First-principles data

Crystal & Symmetry & System & lab value & Method & Remark & Calculated band gap [eV] \\
\hline
Li$_{2}$AgBr$_{3}$ & C2/m & (010) surface, 6.0 Å thick film & - & PBE+D3 & - & 2.65 \\
low quartz (silicon(IV) oxide) & - & (0001) surface, 7.3 Å thick film & bulk SiO2 (quartz, P3121): band gap 9.0 eV (approximate) & HSE06@PBE & - & 5.53 \\
Mg$_{2}$GeSiN$_{4}$ & Pc & - & - & DFT (PBEsol) & - & 3.34 \\
SnSi$_{3}$ & C2/m & (100) surface, 6.6 Å layer with hydrogen surface passivation & - & HSE06@PBE & - & 1.79 \\
SnGeSi$_{2}$O$_{8}$ & P1 & - & - & HSE06@PBE & - & 4.93 \\
zinc-blende SiSn & - & (110) surface, 8.6 Å layer with hydrogen surface passivation & - & DFT-LDA & - & 1.22 \\
rock-salt rubidium fluoride & Fm$\bar{3}$m & (001) surface, 11.5 Å thick film & bulk RbF (NaCl structure, Fm-3m): band gap 10.3 eV & DFT (PBEsol) & doubtful & 5.54 \\
orthorhombic CaTiO3 & Pnma & (001) surface, 5.3 Å film & bulk CaTiO3 (Pnma): band gap 3.5 eV (powder) & DFT (PBEsol) & - & 3.10 \\
Al$_{3}$BN$_{4}$ & - & ultrathin sheet & - & DFT (PBEsol) & - & 3.00 \\
CoPt & Pmma & - & CoPt (P4/mmm): band gap 0 eV (metallic, no gap) & AM05 & - & 0.00 \\
InGaSe$_{2}$ & P$\bar{3}$m1 & ultrathin sheet, thickness of 2 layers & - & HSE06@PBE & - & 1.76 \\
MgSnAs$_{2}$ & R3m & (11$\bar{2}$0) surface, 6.5 Å thick film & - & vdW-DF-cx & doubtful: the gap is so narrow that the bands may be crossed or inverted & 0.07 \\
cadmium dichloride (CdCl$_{2}$) & R$\bar{3}$m & ultrathin sheet, thickness of 3 layers & bulk CdCl2 (R-3m): band gap 6.4 eV (single crystal, near-normal-incidence reflectance) & r²SCAN+D3(BJ) & - & 4.34 \\
BaNCSCl & P2$_{1}$/m & (010) surface, 6.9 Å thick film & - & PBE0@PBE & - & 5.69 \\
MoSSe & P6$_{3}$mc & - & MoSSe (P3m1): band gap 1.96 eV (film, 1 layer, 13 K, scanning tunnelling spectroscopy) & HSEsol & - & 1.15 \\
P2Te3 & Pnma & (010) surface, 3.8 Å film & - & HSE06 hybrid DFT & - & 1.97 \\